Task: estimate the PBEsol result for K₂Ag₂SiGeO₆ [C2, #5].
Answer: calculated smallest direct gap 1.353 eV

Q: What does PBE give for Sr₂InTaN₄ [C2/m, #12]?
A: The calculated smallest direct gap is 1.083 eV.

Task: estimate the LDA result for Ga₂TeSe [R3m, #160].
Answer: calculated smallest direct gap 0.200 eV
As measured, GaTe0.5Se0.5 (alloy, monoclinic, C2/m) has a band gap of 1.8 eV (nanostructure, photoluminescence).

Task: estimate the PBE0 result for PBr₃ [P6₃, #173] (+1% equibiaxial strain in (0001), other strain components zero).
Answer: calculated smallest direct gap 4.807 eV

Task: estimate the HSE06@PBE result for AlBN₂ [P3m1, #156].
Answer: calculated smallest direct gap 3.003 eV

Task: estimate the HSE06+SOC result for zinc-blende SiGe [F-43m].
Answer: calculated smallest direct gap 2.510 eV

Q: What does HSE06@PBE give for Ga₃AlN₄ [Cm, #8] (biaxially strained by +3% in the (100) plane)?
A: The calculated smallest direct gap is 2.997 eV.
As measured, Ga3AlN4 (alloy, P63mc) has a band gap of 3.95 eV (film, 106 nm, 300 K, spectroscopic ellipsometry).

Task: estimate the HSE06@PBE result for SrAl₆ZrO₁₂ [C2, #5] (biaxially strained by -3% in the (100) plane).
Answer: calculated smallest direct gap 5.873 eV

Task: estimate the WC result for In₂AlP₂Sb [Imm2, #44] (biaxially strained by -3% in the (001) plane).
Answer: calculated smallest direct gap 0.277 eV

Task: estimate the PBEsol+D3(BJ) result for ZnO.
Answer: calculated smallest direct gap 0.610 eV
When it is measured, the band gap is 3.37 eV (wurtzite, bulk).

Task: estimate the GW (G0W0 from PBE) result for Ga₃AlAs₄ [P3m1, #156].
Answer: calculated smallest direct gap 1.401 eV
As measured, Ga0.75Al0.25As (alloy, F-43m) has a band gap of 1.81 eV (film, 300 K, direct, reflectivity).

Q: What does PBEsol give for Pb3CdSe4 [C2/m] (+3% biaxial strain in the (100) plane)?
A: The calculated smallest direct gap is 0.839 eV.